Computed values

PBE run on manganese aluminum (Pm-3m), +3% [110]/[001] shear strain finished: net moment = 0.92 μB per atom
PBEsol run on full-Heusler Co2MnSb finished: net moment = 1.46 μB per atom
r2SCAN run on LiCoPbO4 (Imma) finished: net moment = 0.00 μB per atom
HSE06 run on CrGeTe3, atomically thin sheet, +2.4% equibiaxial in-plane strain finished: net moment = 0.60 μB per atom
vdW-DF-cx run on AlCoNiTi (P4mm) finished: net moment = 0.00 μB per atom
PBE run on MgCrO3 (Pm-3m) finished: net moment = 0.40 μB per atom
r2SCAN+rVV10 run on Al4FeHgSe8 (F-43m), at the lattice parameters of HgFeAl4S8 finished: net moment = 0.29 μB per atom
PBEsol run on layered perovskite dipotassium manganese tetrafluoride, (001)-plane biaxial strain: +1% finished: net moment = 0.00 μB per atom
PBE run on HfN4VZr2 (P4mm) finished: net moment = 0.21 μB per atom
LDA run on Co2Fe2Ni (R3m), under uniaxial strain of +1.5% in the [11-20] direction, other dimensions fixed finished: net moment = 1.71 μB per atom
PBE run on As6CrNiP2 (P-31c) finished: net moment = 0.00 μB per atom
PBE+U run on AsCrO4Rb (P-1) finished: net moment = 0.57 μB per atom
r2SCAN run on Co2Nb2O8Zn (C2/c) finished: net moment = 0.00 μB per atom
PBE run on VFeO3 (R3) finished: net moment = 0.00 μB per atom [observed: VFeO3 (phase not stated): saturation moment per atom = 0.03 μB (4.2 K, at 11 kG, weak net moment, vibrating coil magnetometer)]
PBEsol run on CoLa2S6Ti (Fm-3m) finished: net moment = 0.08 μB per atom
r2SCAN run on Al4F6Mn3O6 (I-43m) finished: net moment = 0.77 μB per atom
r2SCAN run on Al7Co3Ti6 (Pmm2), P = 15 GPa finished: net moment = 0.19 μB per atom
PBE run on PdNi3 (P4/mmm), -2.4% uniaxial strain along [110] finished: net moment = 0.57 μB per atom [observed: unstrained Ni0.75Pd0.25 (alloy, Fm-3m): saturation moment per atom = 0.59 μB]
LAK run on FeIr2Ni (P4/mmm) finished: net moment = 1.37 μB per atom
PBEsol run on Cr5I4P4 (P3m1) finished: net moment = 0.97 μB per atom
r2SCAN run on cerium hexaboride (Pm-3m) finished: net moment = 0.14 μB per atom
PBE run on Co9P5Sr (P63/mmc) finished: net moment = 0.00 μB per atom
PBE run on Cr3Li2MnO8 (P63mc), at the lattice parameters of Li2MnV3O8 finished: net moment = 0.79 μB per atom
HSE06 run on vanadium(IV) selenide, atomically thin sheet (remark: doubtful: the run may have ended in a false, metastable or unconverged electronic or spin state) finished: net moment = 0.43 μB per atom
PBEsol run on FePdNi6 (P4/mmm), +4.5% biaxial strain in the (001) plane finished: net moment = 0.83 μB per atom
PBE+U run on Ba3Cr2O9Ti (P63/mmc) finished: net moment = 0.00 μB per atom
PBE run on cubic perovskite barium ruthenium trioxide (Pm-3m), P = 8 GPa finished: net moment = 0.23 μB per atom [observed: BaRuO3 (3C cubic perovskite, Pm-3m) at ambient pressure: saturation moment per atom = 0.16 μB]
PBE+D3(BJ) run on VWSe4 (P-6m2) finished: net moment = 0.14 μB per atom
PBEsol run on C2Co3Fe3Pb2 (Pmmm), (100)-plane biaxial strain: +1.5% finished: net moment = 0.64 μB per atom
PW91 run on V2AlGaO6 (R3) finished: net moment = 0.40 μB per atom
RPBE run on HfNbO8Ti2 (Pm), +3.6% [100]/[010] shear strain finished: net moment = 0.06 μB per atom
r2SCAN run on B2FePd (Amm2) finished: net moment = 0.45 μB per atom